DFT results

crystal	symmetry	case	theory	result	measured
RaMg2S2O	Immm	-	TASK	electron effective mass m* 0.46 m_e	-
silver plumbite	C2/c	+1.2% (010) biaxial strain	r2SCAN	static dielectric constant κ 12.3	-
Ta10CoIr	C2/m	-	r2SCAN	V/N 17.0 Å³/atom	-
rubidium iodate	Pmn21	-	HSE06	V/N 19.2 Å³/atom	RbIO3 (Pm-3m): volume 18.47 Å³/atom (diffraction)
PtCuIrNb	Pmmm	-	MACE-MPA-0 (machine-learned potential)	ΔH_f -0.36 eV atom⁻¹	-
magnesium telluride	F-43m	+1% strain applied along the [001] axis	evGW@r2SCAN	theoretical energy band gap 4.40 eV	unstrained MgTe (F-43m): band gap 3.67 eV (2 K)
Cd2KRbAs2	P-3m1	-	PBEsol	B_0 28 GPa	-
Ag2MgGeTe4	I-42m	-	GW (G₀W₀@r2SCAN)	theoretical direct band gap 0.903 eV	-